First-principles data

compound, space group, system, experimental value, method, remark, result
ThAgPO, P4/nmm, "(100) face, 9.9 Å film", -, PBEsol, -, vacuum work function 3.4 eV
PtNiGe, Pmmn, "(100) face, 7.0 Å film", -, PBEsol, -, surface energy σ 1.4 J/m^2
BaZnOS, Cmcm, -, "volume = 19.47 Å³/atom (240 K, diffraction)", LDA, -, volume per atom 19 Å^3/atom
BiSbSeTe2, R3m, "ultrathin sheet, 1 layer", -, LAK, -, harmonic average of the effective mass of holes over crystal directions 0.296 m_0
Ga10P8SbAs, Pm, -, -, GFN1-xTB (tight binding), -, longitudinal sound velocity vl (polycrystalline) 5.274 km s⁻¹; isotropic aggregate VS 2.949 km s⁻¹; Debye temperature (elastic) 342.5 K
Li6SbAs, Amm2, -, -, MACE-MPA-0 (machine-learned potential), -, volume per atom 18 Å^3/atom
ScBiSb2Te6, Pm, "ultrathin sheet, 2 layers", -, LDA, doubtful, VBM depth below vacuum 5.5 eV
Ba2ReGeO6, P-3m1, -, -, PBEsol, -, volume per atom 15 Å^3/atom
PdF4, I41md, "(100) face, 13.2 Å film", -, PBEsol, -, VBM depth below vacuum 8.7 eV
Hf3ZrC2N2, Pmm2, "neutral N-site vacancy (next to 6 Hf), 32-atom cell", -, r2SCAN, -, mean radial displacement of the defect's first coordination shell (positive outward) 0.068 Å; maximum change in position of a host atom 0.092 Å
SrPbCl4, R-3m, "(11-20) face, 7.5 Å film", -, PBE0@PBE, -, theoretical band gap 5.5 eV
YScPt2Bi2, P-4m2, "substitutional Sn on the Bi site (site 2 of 2), 1 in 8", -, r2SCAN, -, cell parameter a 4.655 Å; c-axis length 6.597 Å; average distance from the dopant site to its 4 nearest neighbors 2.750 Å; relative change in volume per atom -0.483 %
Fe4CoPtNi2, P4/mmm, "B substituting for Ni (next to 8 Fe and 4 Pt), 1 in 8", -, PBEsol, -, cell parameter a 3.524 Å; c-axis length 7.279 Å; average distance from the dopant site to its 12 nearest neighbors 2.530 Å; relative change in volume per atom -1.269 %
Bi3SbTe6, Pm, "sheet, 2 layers", -, HSE06@PBE, -, theoretical band gap 0.9 eV
Si2CGe, Cm, -, -, PET-OMat-S (machine-learned potential), -, enthalpy of formation 0.3 eV atom⁻¹
NbMoRu2, P4/mmm, "substitutional Mn on the Nb site, 1 in 8", -, PBEsol, -, ΔE_sub -0.2 eV
Ge2Sb2Te5, Cm, "neutral Te vacancy (site 4 of 5), 36-atom cell, from the pure elements", -, PBE, doubtful, formation energy 1.3 eV
SnGeBi4Te8, Cm, -, -, SevenNet-l3i5+D3(BJ) (machine-learned potential), -, isotropic shear modulus μ (Hill approximation) 16.41 GPa; Young's modulus E in the Hill approximation 43.87 GPa
MoSSe, P-6m2, -, "MoSSe (P3m1): optical gap = 1.68 eV (film, 1 layer, photoluminescence)", HSE06@PBE, -, theoretical largest gap near EF 1.158 eV; theoretical E_LUMO − E_HOMO 1.158 eV
orthorhombic Bi2Se3, Pnma, "(001) surface, 22.9 Å film", -, MACE-MPA-0 (machine-learned potential), -, surface energy σ 0.2 J/m^2
MgO, F-43m, "(110) face, 9.8 Å film", MgO (Fm-3m): electron affinity = 1.2 eV, PBEsol, -, EA 2.8 eV
W3Ru3Al2Si, P-6, -, -, PET-OMat-S (machine-learned potential), -, bulk modulus 215 GPa
Sr2ZrRuO6, I4/m, -, -, r2SCAN, -, net spin moment 0.2 μB/atom
Zr4Si5Ge3, Cm, -, -, MACE-MPA-0 (machine-learned potential), -, enthalpy of formation -0.6 eV atom⁻¹